Simulation summary

Within PBEsol, Ta8CoSi3 in P422 is found to have an atomic volume of 15.7 Å³ per atom.
Within BLYP, InPbI2Br in Cm is found to have a ΔEf of -0.99 eV per atom.
ScAlN2 in R-3m (-1.6% uniaxial strain along [11-20]) was studied in r²SCANh, where its computed band-gap energy equals 1.82 eV.
Within GFN1-xTB (tight binding), Ga2Al2PAs3 in Fmm2 is found to have an atomic volume of 22.5 Å³ per atom.
Within r²SCAN+rVV10, HfZrNbTe6 in P3m1 (-0.8% biaxial strain in the (0001) plane) is found to have a lattice constant a of 3.851 Å, a unit-cell parameter c of 20.40 Å, a calculated density of 7.149 g/cm3, an average nearest-neighbor distance of 2.857 Å, a minimum first-shell distance around Zr of 2.881 Å and a distance from zirconium to the furthest atom in its first coordination sphere of 2.883 Å.
In the lab, CuInS2 (I-42d) shows a Debye temperature of 273 K (calorimetric, low-temperature heat capacity). CuAu-ordered copper indium disulfide in P-4m2 was studied in BEEF-vdW, where its C44 equals 33.02 GPa, its polycrystalline Poisson's ratio ν (Hill average) equals 0.322, its longitudinal wave velocity of the polycrystalline aggregate equals 4.529 km/s, its polycrystalline shear wave velocity equals 2.321 km/s and its elastic Debye temperature θD equals 274.9 K.
As measured, unstrained Ca2CuO3 (Immm) has a volume of 12.56 Å³/atom (diffraction). dicalcium cuprate in Immm (+1% uniaxial strain along [001]) was studied in r2SCAN, where its atomic volume equals 12.4 Å³ per atom.
Hf4S5Te3 in Pm (+1.6% uniaxial strain along [100], other dimensions held) was studied in MVS, where its computed smallest direct gap equals 0.505 eV.
Within PET-MAD-S 1.6 (machine-learned potential), AgSnGaF6 in P312 is found to have a frequency of the lowest Γ-point optical mode (negative values denote imaginary frequencies) of -45.40 cm^-1.
Within HSE06+BSE, LaYO2F2 in P4mm (remark: doubtful) is found to have an Eb^exc of the direct-exciton ground state of 1.063 eV, a lowest bright exciton energy of 5.149 eV and a n at 589 nm including e–h interaction of 1.900.
Cr2InB2 in Cmmm (+4.5% uniaxial strain along [010]) was studied in HSE06, where its computed band-gap energy equals 0.00 eV.
Within LDA, Ca2MgO3 in P-3m1 is found to have a C13 of 78.76 GPa, a C33 of 273.9 GPa, a C44 of 97.27 GPa, a polycrystalline Poisson's ratio ν (Hill average) of 0.236, a longitudinal wave velocity of the polycrystalline aggregate of 8.483 km/s and a polycrystalline shear wave velocity of 4.985 km/s.
antiperovskite Mg3NP was studied in HSE06, where its calculated density equals 2.749 g/cm3, its average nearest-neighbor distance equals 2.244 Å, its lattice constant a equals 4.145 Å and its ⟨dNN⟩ (P site, 12-fold coordination) equals 2.931 Å.
K2MgZrS4 in P2/m was studied in r2SCAN, where its average electron effective mass equals 0.62 mₑ.
Within PET-OMAD-S (machine-learned potential), Pb4MgTeSe4 in I4/m (remark: without LO-TO splitting) is found to have a highest-frequency Γ mode without LO–TO splitting of 165 cm^-1.
Pd5Ag in P4/mmm was studied in optPBE-vdW, where its atomic volume equals 15.9 Å³ per atom.
NbPt4 in I4/m was studied in LDA, where its density of electronic states g(E) within roughly 0.2 eV on either side of the Fermi level equals 1.039 states/eV per atom.
LaAlSeS in Pm was studied in HSE06 (remark: without LO-TO splitting), where its highest-frequency Γ mode without LO–TO splitting equals 331 cm^-1.
Within GFN1-xTB (tight binding), WSi5C6 in C222 is found to have a bulk elastic modulus of 192 GPa.
Within HSE06, SrZn2Y in Fm-3m is found to have a density of electronic states g(E) within roughly 0.2 eV on either side of the Fermi level of 0.597 states/eV per atom, an average Fermi velocity of 5.419 10⁵ m/s, an isotropic shear modulus μ (Hill approximation) of 25.89 GPa, a VRH Young's modulus of 63.92 GPa, a C11 of 65.86 GPa and a C12 of 27.21 GPa.
Zr2InZn6 in P6/mmm was studied in r2SCAN, where its ΔEf equals -0.20 eV per atom.
Au2ZnGeTe4 in I-4 (on the lattice of Ag2ZnGeTe4) was studied in HSE06 (remark: doubtful: the k-points may have missed a band edge, or a crossing of bands), where its computed band-gap energy equals 0.16 eV.
CsK2BiF6 in R3 (on the lattice of CsRb2BiF6) was studied in r²SCAN+rVV10, where its computed band-gap energy equals 5.17 eV.
Within LAK, LiIn2SbS2 in I-4m2 is found to have an average electron effective mass of 0.12 mₑ.